First-principles data

crystal, symmetry, system, functional, remark, result, observed
ZrCe₃O₈, C2/c, -, r2SCAN0, -, calculated E_g 4.59 eV, -
NbHf₂TaSi₄, Pmmm, -, DFT (PBEsol), -, formation enthalpy -0.44 eV atom⁻¹, -
pyrochlore indium germanate, -, +1% equibiaxial strain in (001), DFT (r2SCAN), -, "E_strain 2.683 meV per atom; average in-plane normal stress (+ tensile, − compressive) 4.479 GPa", -
copper indium oxide, P4mm, at p = 9 GPa, SevenNet-l3i5 (machine-learned potential), -, average volume per atom 11.6 Å³/atom, CuInO2 (R-3m) at ambient pressure: volume 13.60 Å³/atom (diffraction)
AgBiCl4, C2/m, -, PBE+D3(BJ), -, effective mass of electrons 0.76 m₀, -
mercuric bromide, P4₂/nmc, -, r2SCAN+D3(BJ), -, unit-cell edge length a 4.190 angstrom; lattice parameter c 11.29 angstrom; mass per unit volume 6.038 g/cm³; nearest-neighbor distance averaged over all atoms 2.652 angstrom; shortest Hg–X distance (X in the first shell) 2.652 angstrom; maximum distance from Hg to its first-shell neighbors 2.652 angstrom, "HgBr2 (orthorhombic, Cmc21): density 6.08 g/cm³"
Cu, Im-3m, -, DFT (PBEsol), -, density of states N(E) averaged over approximately E_F ± 0.2 eV 0.309 states/eV per atom; mean Fermi speed 10.89 10⁵ m/s; c11 157.8 GPa; c12 167.6 GPa; c44 115.0 GPa, -
SnInAg₂, P3m1, -, DFT (r2SCAN), doubtful, density of states N(E) averaged over approximately E_F ± 0.2 eV 0.306 states/eV per atom, -
TiSnPb₂O₆, Fm3̄m, -, DFT (r2SCAN), -, formation enthalpy -2.05 eV atom⁻¹, -
zinc-blende gallium nitride, F4̄3m, -, GW (G0W0 from PBE), -, calculated smallest direct gap 2.935 eV, "band gap 3.3 eV (zincblende, 0 K)"
RuZrPb₂O₆, I4/m, -, DFT (PBE), -, formation enthalpy -1.74 eV atom⁻¹, -
Ge₃Si₃N₈, P6̄, -, DFT (PBE), -, calculated smallest direct gap 3.451 eV, -
KAu3S2, C2/m, +1.5% uniaxial strain along [001], DFT (r2SCAN), -, calculated E_g 1.49 eV, -
tin disulfide, -, "atomically thin sheet, uniaxial Δa/a_0 = +1.6% at fixed transverse dimensions, with a the shortest lattice vector", DFT (PBEsol), -, "E_strain 1.931 meV per atom; σ_2D (uniaxial, tensile positive) 1.132 N/m", -
MnNaAs, P4/nmm, +4.5% [110]/[001] shear strain, DFT (PBE), -, total magnetic moment per atom 0.00 μB/atom, -
In₃P₂As, I4̄m2, -1.6% equibiaxial strain in (100), GFN1-xTB (tight binding), -, average volume per atom 26.6 Å³/atom, -